{"formula": "W4TaN5", "sg": "P-6m2", "xc": "DFT-HSE06", "D(E) averaged from about 0.2 eV below to about 0.2 eV above E_F [states/eV per atom]": 0.340}
{"formula": "nickel ditelluride", "sg": "Pnnm", "xc": "LAK", "calculated energy band gap [eV]": 0.00, "expt.": "NiTe2 (P-3m1): band gap 0 eV (a metal, no gap)"}